Calculated properties

Task: estimate the PBEsol result for Al6NP2As3 in P3m1.
Answer: lowest Γ-point phonon frequency excluding acoustic modes (imaginary reported as negative) 46.82 cm^-1

Q: What does PBEsol give for CdGa2Se3Te in P1?
A: The Debye temperature from elastic constants is 207.8 K.

Task: estimate the SOGGA11 result for Hf3Cu2 in I4/mmm (P = 4 GPa).
Answer: atomic volume 18.3 Å³/atom

Q: What does r2SCAN give for LiLaYC3O9F in P3m1 (remark: doubtful: the cell and its end members may not have kept one structure)?
A: The energy relative to the composition-weighted average of LiLa2C3O9F and LiY2C3O9F in their P-6m2 forms is 3.990 meV/atom.

Q: What does r²SCAN+rVV10 give for CoTeI in Pmmn?
A: The lattice parameter a is 3.772 angstrom, the unit cell dimension b is 5.054 angstrom, the lattice parameter c is 8.269 angstrom, the density is 6.604 g cm⁻³, the mean nearest-neighbour (NN) spacing is 2.549 angstrom and the shortest Co–neighbor distance in the first coordination shell is 2.528 angstrom.

Q: What does PBEsol give for KHCl2 in C2/c (remark: doubtful)?
A: The harmonic mean of the directional hole effective masses is 1.854 m0.

Task: estimate the PET-OMat-S (machine-learned potential) result for PtMg2 in Fm-3m.
Answer: atomic volume 20.7 Å³/atom

Q: What does rVV10 give for 2H-chromium disulfide?
A: The atomic volume is 16.8 Å³/atom.

Q: What does PBEsol give for ZnInPS in R3m (in the unit cell of ZnGaPS)?
A: The lowest Γ-point phonon frequency excluding acoustic modes (imaginary reported as negative) is 34.61 cm^-1.

Task: estimate the PBEsol result for SrAg2S2 in I4/mmm.
Answer: conduction-band effective mass 0.14 m0

Q: What does r2SCAN give for InZr6Al in P4/mmm?
A: The ρ_ph(300 K) in the ab plane is 42.44 micro-ohm cm, the phonon-limited electrical resistivity ρ_c at 300 K is 45.69 micro-ohm cm, the λ is 0.436 and the electronic mean free path at T = 300 K is 4.002 nm.

Q: What does OFR2 give for Nb2Mo in I4/mmm (remark: doubtful: it includes the strain energy of another functional's geometry)?
A: The E_f is -0.10 eV atom⁻¹.

Q: What does r2SCAN give for Au3NbSeTe3 in R3m (remark: without LO-TO splitting)?
A: The highest phonon wavenumber at q = 0 (without LO–TO splitting) is 271 cm^-1.

Task: estimate the r2SCAN result for Ca4AsP11 in P1 (+2% biaxial strain in the (100) plane).
Answer: calculated direct gap E_g,dir 1.454 eV

Q: What does HSE06 give for Mg2ZnSe2Te in I-4m2?
A: The calculated band gap is 2.50 eV.

Task: estimate the PBEsol result for IrGe2 in Fm-3m (remark: without LO-TO splitting).
Answer: highest phonon wavenumber at q = 0 (without LO–TO splitting) 182 cm^-1

Q: What does r²SCAN+D3(BJ) give for CdHg2ZnTeS3 in Amm2 (shear strain of +6.75% between the [010] and [001] directions)?
A: The strain-induced change in total energy is 10.08 meV/atom and the shear stress τ is 1.846 GPa.

Q: What does HSE06 give for Zr2HfC2N in P-3m1 (on the lattice of Zr2NbC2N)?
A: The DOS near E_F (about ±0.2 eV) is 0.135 states/eV per atom.

Task: estimate the r²SCAN+rVV10 result for Ta5Ru in C2/m.
Answer: DOS near E_F (about ±0.2 eV) 0.661 states/eV per atom

Task: estimate the PBEsol result for RuPtAgAl3 in Amm2 (in the unit cell of RuPtCuAl3).
Answer: electron-phonon resistivity at 300 K 31.2 micro-ohm cm

In the lab, unstrained BAs (F-43m) shows a volume of 13.63 Å³/atom (diffraction).
Task: estimate the SCAN+rVV10 result for cubic boron arsenide in F-43m ([001] axis strained uniaxially by -2%).
Answer: atomic volume 13.4 Å³/atom

Task: estimate the HSE06 result for Zn4SeTe3 in P4/mmm.
Answer: compression modulus 60 GPa

Task: estimate the HSE06 result for HfTe in P-6m2.
Answer: DOS near E_F (about ±0.2 eV) 0.082 states/eV per atom

Q: What does optB86b-vdW give for Al4BSb5 in R3m (remark: doubtful: it includes the strain energy of another functional's geometry)?
A: The E_f is 0.06 eV atom⁻¹.